First-principles data

We ran DFT-PBE on rock-salt HfC (Fm-3m) and found that its bulk modulus B is 241 GPa. Experimentally, it has a bulk modulus of 242 GPa (room-temperature experiment of Brown et al. 1966).

When Ge$_{5}$HfN$_{8}$ (I$\bar{4}$) is calculated with PET-OMat-S (machine-learned potential), the average volume per atom is 12.4 Å³ per atom.

We ran DFT-PBE on AuGaO$_{4}$Sr$_{2}$ (P4/mmm) and found that its density of electronic states g(E) within roughly 0.2 eV on either side of the Fermi level is 0.145 states/eV per atom.

We ran SevenNet-l3i5 (machine-learned potential) on As$_{3}$ReTa (Cm) (under biaxial strain of +2% in the (100) plane) and found that its strain energy per atom is 8.347 meV atom⁻¹ and its half-trace of the in-plane stress tensor (compression negative) is 3.576 GPa.

We ran DFT-PBE on wurtzite CdS (P63mc) and found that its electron band mass is 0.12 m_e. In the lab, it shows an electron mass of 0.21 m_e (average weighted mass).

When Co$_{3}$Cu$_{5}$ (P$\bar{6}$m2) is calculated with DFT-PBE, the magnetic moment is 0.62 μB per atom.

We ran DFT-PBE on SnGeSiN4 (Pm) (remark: doubtful) and found that its hole effective mass (harmonic mean over directions) is 1.849 m_e.

We ran SCAN on Ba$_{2}$NbO$_{6}$Sn (P4/mmm) (remark: doubtful: the k-mesh, or the interpolation on it, may be too coarse) and found that its density of electronic states g(E) within roughly 0.2 eV on either side of the Fermi level is 0.246 states/eV per atom.

When an ultrathin sheet of ordered WSe$_{1.5}$Te$_{0.5}$ (in-plane ε$_{xx}$ = ε$_{yy}$ = +3.2%) is calculated with DFT-PBE (remark: doubtful), the hole effective mass (harmonic mean over directions) is 2.199 m_e.

When ordered TaZr$_{0.5}$Ti$_{0.5}$O$_{4}$ (Pmm2) is calculated with MACE-MPA-0 (machine-learned potential) (remark: without LO-TO splitting), the highest optical phonon frequency at Γ is 630 cm⁻¹.

When rock-salt BiY is calculated with DFT-PBE, the formation energy per atom is -0.93 eV/atom. Experimentally, BiY (Fm-3m) has a formation enthalpy of -44 kcal/mol (NaCl type).

When Co$_{2}$Fe$_{2}$MnNi (P4/mmm) is calculated with DFT-PBE, the mass per unit volume is 8.100 g/cm^3, the mean nearest-neighbor separation is 2.459 Å, the lattice constant a is 2.879 Å, the c lattice constant is 8.488 Å and the mean distance between the manganese site and the 14 closest atoms is 2.664 Å.

We ran PET-OMAD-S (machine-learned potential) on MgAu2SnSe4 (C2/m) and found that its formation energy per atom is -0.33 eV/atom.

We ran DFT-PBEsol on CsF$_{6}$KPt (F$\bar{4}$3m) and found that its formation energy per atom is -2.16 eV/atom.

We ran DFT-r2SCAN on Co$_{2}$GeV (Fm$\bar{3}$m) (at 4 GPa) and found that its theoretical E$_{g}$ is 0.00 eV.

We ran DFT-PBEsol on Bi4Sb (I4/mmm) and found that its density of electronic states g(E) within roughly 0.2 eV on either side of the Fermi level is 0.653 states/eV per atom.